GLLB-SC gives PbGe3STe3 [Pm] (remark: doubtful) a me* of 0.50 m0.
PBE+D3 gives SrLiSn [P63/mmc] an average DOS within approximately ±0.4 eV of the Fermi level of 0.218 states/eV per atom.
PET-OMat-S (machine-learned potential) gives TaVTe4Se4 [P2] a ΔEf of -0.4 eV/atom.
GGA-PBE gives the (110) face of CuAu-type NaBi (9.6 Å film) a vacuum work function of 2.7 eV.
GGA-PBE gives a neutral Cu vacancy defect in L1₁-ordered PtCu (32-atom cell) (remark: doubtful) an average DOS within approximately ±0.4 eV of the Fermi level of 0.578 states/eV per atom.
GGA-PBE predicts that a (100) film of TiGa3 (about 8 Å thick, with Si for the outermost Ga) has a vacuum work function of 4.2 eV.
GGA-PBE predicts that NiRhAs2Se6 [C2] has a calculated energy gap of 0.0 eV.
PBE+D3(BJ) gives a sheet of In2GaSe3 [Cm] (1 layer) a mean distance to the closest neighbouring atom of 2.562 Å, a height difference Δz between the highest and lowest atoms of 5.385 Å, a lattice parameter along the a axis of 3.929 Å and a unit-cell edge length b of 20.44 Å.
GGA-PBEsol predicts that the (100) face of NbSiAs [P4/nmm] (8.7 Å film) has a mean distance to the closest neighbouring atom of 2.563 Å, a separation of the film's two opposite outermost atomic planes of 6.978 Å and a min. internuclear distance of 2.439 Å.
GGA-PBEsol predicts that a neutral Ga-on-B antisite (site 2 of 2) in AlGaB2P4 [P3m1] (32-atom cell, from the pure elements) has a formation enthalpy of -0.5 eV.
PBEsol+D3(BJ) gives a neutral Mg vacancy defect (site 2 of 6) in Mg6S3SeTe2 [Pmm2] (24-atom cell) (remark: doubtful: the moment doesn't fit the electron count, so bands are partly filled on this k-mesh) a calculated maximum bandgap in the neighbourhood of the Fermi energy of 1.984 eV and a calculated gap between the highest occupied and lowest unoccupied levels of 0.000 eV.
PW91 gives the (110) face of HfZrC2 [P4/mmm] (4.7 Å film) a vacuum work function of 2.8 eV.
rev-vdW-DF2 predicts that TiSnSSe3 [Pm] has a ΔEf of -0.7 eV/atom.
SCAN gives the (001) face of periclase (MgO) (8.5 Å film) a VBM depth below vacuum of 5.5 eV. As measured, MgO (Fm-3m) has an ionisation energy of 6.7 eV (MIES).
GGA-PBE gives the (010) surface of Li4GeSiS6 [Cm] (11.8 Å film) a mean distance to the closest neighbouring atom of 2.245 Å, a separation of the film's two opposite outermost atomic planes of 9.820 Å and a min. internuclear distance of 2.083 Å.
GGA-PBE gives a film, in (11-20) orientation, of ScInN2 (about 8 Å thick ({110} on the underlying cubic axes), with Sb for the outermost N) a calculated energy gap of 0.0 eV.
GGA-PBE gives a substitutional Zn impurity at the Cu site in delafossite LaCuO2 (12.5% Zn) a calculated maximum bandgap in the neighbourhood of the Fermi energy of 2.017 eV and a calculated gap between the highest occupied and lowest unoccupied levels of 0.000 eV.
DFT-LDA gives a substitutional In impurity at the Ge site (site 1 of 2) in Ge2SiN4 [Cc] (1 in 8) a net spin magnetisation per cell of 1 Bohr magnetons and a highest spin moment of any atom of 0.182 Bohr magnetons.
GGA-PBE gives a (010) film of YScInN3 (about 7 Å thick (on the ordered crystal's own axes), with Al for the outermost Y) an E_vac − E_CBM of 3.9 eV.
GGA-PBEsol gives anatase-type ZrO2 [I41/amd] a calculated Eg (direct) of 4.186 eV. When ZrO2 (monoclinic, P21/c) is measured, the smallest direct gap is 5.3 eV (electron energy loss spectroscopy).
GGA-PBE gives a neutral In vacancy defect in antiperovskite La3InC (40-atom cell, from the pure elements) (remark: doubtful: it includes the strain energy of another functional's geometry) a formation enthalpy of 2.7 eV.
EAM (force field) gives the (111) surface of L12 FeNi3 [Pm-3m] (6.0 Å film) a surface energy of 1.7 J m⁻².
revPBE predicts that the neutral H interstitial in Ti5SiN8 [I-4] (28-atom cell) (remark: doubtful) has a net spin magnetisation per cell of 0.007 Bohr magnetons and a highest spin moment of any atom of 0.001 Bohr magnetons.
MACE-MPA-0 (machine-learned potential) gives HfZrTi2O8 [I-4] a volume per atom of 11 Å3/atom.
r²SCAN gives Ga substituting for In (6-fold site) in Ni2In3 [P-3m1] (1 in 18) an average DOS within approximately ±0.4 eV of the Fermi level of 0.335 states/eV per atom.
rev-vdW-DF2 predicts that MoVTe4 [Pmma] (remark: doubtful) has an average DOS within approximately ±0.4 eV of the Fermi level of 0.543 states/eV per atom.
GGA-PBE predicts that a free-standing 2D crystal of TaSe2 has a lattice parameter along the a axis of 3.472 Å and a height difference Δz between the highest and lowest atoms of 3.354 Å.
GGA-PBEsol gives a neutral Al vacancy defect in Ag2AlGaTe4 [I-4] (32-atom cell) a calculated maximum bandgap in the neighbourhood of the Fermi energy of 0.655 eV and a calculated gap between the highest occupied and lowest unoccupied levels of 0.000 eV.
PBE+D3(BJ) predicts that a sheet of BiSbSeTe2 [C2/m] (1 layer) (remark: doubtful) has a hole effective mass (harmonic mean over directions) of 0.783 m0.
HSE gives the (110) surface of SnSiO4 [C2221] (15.3 Å film) a calculated energy gap of 4.3 eV.
GGA-PBE gives the (110) face of NbP [I41md] (8.2 Å film) a surface energy of 2.2 J m⁻².
GGA-PBEsol gives the (110) surface of Pt2AgZn [P4/mmm] (8.1 Å film) (remark: doubtful: it includes the strain energy of another functional's geometry) a surface energy of 1.8 J m⁻².